According to HSEsol, Nb7Mo (I4/mmm) has a density of states within about 0.2 eV of the Fermi level of 0.991 states/eV per atom, an elastic constant C13 of 154.2 GPa and an elastic constant C33 of 298.4 GPa.
At the rev-vdW-DF2 level, F2FeMnSe2 (Pm, #6) shows a volume of 16.6 Å³/atom.
At the DFT (PBEsol) level, AlRu4Ti5 (P4/mmm, #123) shows a lowest optical phonon at the zone centre (negative if imaginary) of 73.28 cm⁻¹.
According to DFT (PBEsol), N2Pt (Pa-3, #205) ((001) biaxial strain, ε = +0.8%) (remark: doubtful) has an electron effective mass of 0.68 m_e.
In experiments on C12H12N2Te2 (P-1), the volume is 11.63 Å³/atom (93 K, diffraction). At the rVV10 level, C12H12N2Te2 (P-1, #2) shows a volume of 11.3 Å³/atom.
According to HSE06+BSE, C4H10 (P21/c, #14) ((001) biaxial strain, ε = -3.6%) has a binding energy of the lowest direct exciton of 1.824 eV, an energy of the lowest bright exciton of 7.299 eV and a refractive index at 589 nm with excitons of 1.660.
According to MS-PBEl, CuF6Sc (R-3m, #166) has a magnetic moment of 0.25 μB/atom.
According to LDA (VWN)+U, S8TiVZr2 (P-3m1, #164) has a largest spin moment on one atom of 1.205 μB.
According to PET-OMat-S (machine-learned potential), Co3Pd5 (P4/mmm, #123) ((001) biaxial strain, ε = +3%) has a volume of 14.1 Å³/atom.
At the PBEsol+SOC level, CaLaSe2 (P4/mmm, #123) ((001) biaxial strain, ε = -0.75%) shows a volume of 26.1 Å³/atom.
According to DFT (PBEsol), AuCu3-type Al3Pu (remark: not the ground state) has a calculated band gap of 0.00 eV.
According to DFT-LDA, Mn2NiPd3 (C2/m, #12) (uniaxial strain ε = -2.4% along [010]) has a magnetic moment of 1.50 μB/atom.
At the DFT-LDA level, HfO8Ti2V (C222, #21) shows a magnetic moment of 0.08 μB/atom.
At the SevenNet-0 (machine-learned potential) level, AlBi2O6V (P4/mmm, #123) shows a shear modulus (Hill average) of 55.88 GPa, a Young's modulus (Hill average) of 151.4 GPa, an elastic constant C11 of 251.5 GPa, an elastic constant C12 of 150.1 GPa, an elastic constant C13 of 118.3 GPa and an elastic constant C33 of 286.3 GPa.
At the MS-B86bl level, ZrVS3Se (Pm) (-1.5% uniaxial strain along [010]) shows a magnetic moment of 0.18 μB/atom.
At the PET-OMat-S (machine-learned potential) level, ordered AlP0.5As0.5 (P-3m1, #164) shows a bulk modulus of 83 GPa.